cubic VTe$_{2}$ (Pa$\bar{3}$, No. 205)
functional: HISS
calculated bandgap energy: 2.14 eV

RhGa (P213), +1% biaxial strain in the (001) plane
functional: optPBE-vdW
strain energy per atom: 1.952 meV per atom
direction-averaged in-plane stress σ$_{ip}$ (positive for tension): 2.348 GPa

tetragonal Cu$_{4}$Ti$_{3}$ (I4/mmm, No. 139), -0.75% uniaxial strain along [110]
functional: SOGGA
N(E) within ~0.2 eV of E$_{F}$: 0.538 states/eV per atom
spin polarization near the Fermi level: 2.87 %
maximum atom-resolved spin moment: 0.250 μB
observed: unstrained Cu4Ti3 (I4/mmm): ordered moment = 0.17 μB (single crystal, for Ti, 5 K, single-crystal neutron diffraction)

tetragonal NiNa$_{2}$H$_{4}$ (I4/mmm, No. 139)
functional: DFT-HSE06
remark: doubtful
v$_{t}$ (polycrystal): 3.133 km s⁻¹
Θ$_{D}$ (elastic): 483.9 K

Co4Ga (I4/m)
functional: MACE-MPA-0 (machine-learned potential)
compression modulus: 172 GPa

tetragonal Ir$_{2}$CoCr$_{13}$ (P4/mmm, No. 123)
functional: DFT-r2SCAN
remark: doubtful
calculated bandgap energy: 0.00 eV

orthorhombic TiHf$_{2}$Ge (Cmcm, No. 63)
functional: DFT-PBEsol
lowest zone-centre optic mode frequency (negative when imaginary): 39.68 1/cm

tetragonal Al$_{3}$Rh$_{4}$Mg (I4$_{1}$/amd, No. 141)
functional: PET-MAD-S 1.6 (machine-learned potential)
compression modulus: 167 GPa

tetragonal BeMg$_{3}$N$_{2}$O (P4/mmm, No. 123)
functional: HISS
calculated minimum direct band gap: 3.370 eV
isotropic shear modulus μ (Hill approximation): 78.59 GPa
VRH-averaged elastic modulus E: 199.3 GPa
C11: 316.8 GPa
C12: 22.20 GPa
C13: 65.74 GPa

trigonal Al$_{6}$ScBN$_{8}$ (P3m1, No. 156)
functional: PET-OMat-S (machine-learned potential)
C11: 215.5 GPa
C12: 235.2 GPa
C13: 97.92 GPa
C33: 377.9 GPa
C44: 63.07 GPa

PbZn4Se5 (I-4m2)
functional: DFT-r2SCAN
atomic volume: 25.5 A^3/atom

monoclinic Al$_{5}$Cu$_{4}$Rh (C2/m, No. 12)
functional: MACE-MPA-0 (machine-learned potential)
compression modulus: 126 GPa

BeHg3SeTe3 (Amm2), at 3 GPa
functional: MS2
onset energy of strong light absorption (abs. coeff. 10/μm): 1.758 eV
power reflection coefficient at 589 nm: 37.69 %
refractive index at 589 nm: 3.794
extinction coefficient κ (λ = 589 nm): 1.173
refractive index at 193 nm: 1.676
extinction coefficient κ (λ = 193 nm): 2.265

trigonal NiPb$_{2}$F$_{6}$ (P$\bar{3}$m1, No. 164)
functional: DFT-r2SCAN
remark: doubtful
hole effective mass (harmonic mean over directions): 6.958 mₑ

orthorhombic CuPt$_{6}$Co$_{4}$Fe (Pmm2, No. 25)
functional: DFT-r2SCAN
N(E) within ~0.4 eV of E$_{F}$: 0.706 states/eV per atom
spin polarization near the Fermi level: -54.24 %
maximum atom-resolved spin moment: 3.250 μB

CuBr2 (Pa-3)
functional: DFT-PBEsol
calculated bandgap energy: 0.00 eV

orthorhombic Mn$_{6}$CrTa$_{5}$ (Immm, No. 71)
functional: SCAN+rVV10
calculated bandgap energy: 0.00 eV

monoclinic BiNb$_{2}$O$_{6}$ (C2/m, No. 12)
functional: DFT-PBEsol
atomic volume: 14.1 A^3/atom

tetragonal PtCo$_{2}$FeN (P4/mmm, No. 123), -1% biaxial strain in the (001) plane
functional: DFT (LDA)
calculated bandgap energy: 0.00 eV

HfTi2Pd4Sb4 (Ama2)
functional: HSE12
calculated bandgap energy: 1.05 eV

tetragonal KSbSe$_{2}$ (P4/mbm, No. 127)
functional: SevenNet-0 (machine-learned potential)
enthalpy of formation: -0.58 eV atom⁻¹

RbCuF6 (R-3m)
functional: PET-MAD-S 1.6 (machine-learned potential)
atomic volume: 15.1 A^3/atom

rhombohedral Zn$_{7}$S$_{2}$Se$_{2}$Te$_{3}$ (R3m, No. 160)
functional: PET-OMat-S+D3(BJ) (machine-learned potential)
atomic volume: 24.0 A^3/atom

Mn2CoPd9 (I4/mmm), I4/mmm order with 67% unlike pairs
functional: DFT-PBEsol
N(E) within ~0.4 eV of E$_{F}$: 1.040 states/eV per atom
spin polarization near the Fermi level: -19.94 %
maximum atom-resolved spin moment: 3.821 μB
relative energy vs. P4/mmm ordering: 0.106 meV per atom

orthorhombic ZrCu$_{2}$Cs$_{2}$Te$_{4}$ (C222, No. 21)
functional: DFT-HSE06
onset energy of strong light absorption (abs. coeff. 10/μm): 2.607 eV
power reflection coefficient at 589 nm: 23.57 %
refractive index at 589 nm: 2.887
extinction coefficient κ (λ = 589 nm): 0.023
refractive index at 193 nm: 1.944
extinction coefficient κ (λ = 193 nm): 1.536

rhombohedral CoCl$_{3}$ (R$\bar{3}$, No. 148)
functional: rev-vdW-DF2
atomic volume: 19.7 A^3/atom

C6H4N2O4 (P21/c), at 4.5 GPa
functional: HSE06+D3
a: 5.373 Å
unit-cell parameter b: 5.215 Å
length of lattice vector c: 11.00 Å
mass density: 1.999 g/cm3
average nearest-neighbour interatomic distance: 1.168 Å
shortest O–neighbor distance in the first coordination shell: 1.219 Å
observed: C6H4N2O4 (P21/c): a = 5.684 Å (single crystal, single-crystal diffraction, on the paper's own axes)

tetragonal MnCs$_{2}$F$_{5}$ (P4/mmm, No. 123), +1.5% biaxial strain in the (001) plane
functional: DFT-HSE06
remark: not the ground state
magnetization M: 0.50 μB/atom

monoclinic In$_{2}$SrBa$_{2}$As$_{4}$ (C2/m, No. 12)
functional: DFT-HSE06
a: 16.75 Å
unit-cell parameter b: 4.353 Å
length of lattice vector c: 7.901 Å
mass density: 5.435 g/cm3
average nearest-neighbour interatomic distance: 2.850 Å
∠(a, c) of the conventional cell: 109.0 degrees

tetragonal W$_{7}$Nb (P4/mmm, No. 123), at 12 GPa
functional: DFT-HSE06
atomic volume: 15.5 A^3/atom

triclinic SiO$_{2}$ (P1, No. 1), -1% uniaxial strain along [100]
functional: DFT-r2SCAN
remark: doubtful
hole effective mass (harmonic mean over directions): 4.757 mₑ

triclinic Sn$_{2}$Au$_{4}$Ba$_{2}$SeS$_{5}$Te$_{2}$ (P1, No. 1), on the lattice of Ba2Ag4Sn2SeS5Te2
functional: DFT-HSE06
calculated bandgap energy: 0.91 eV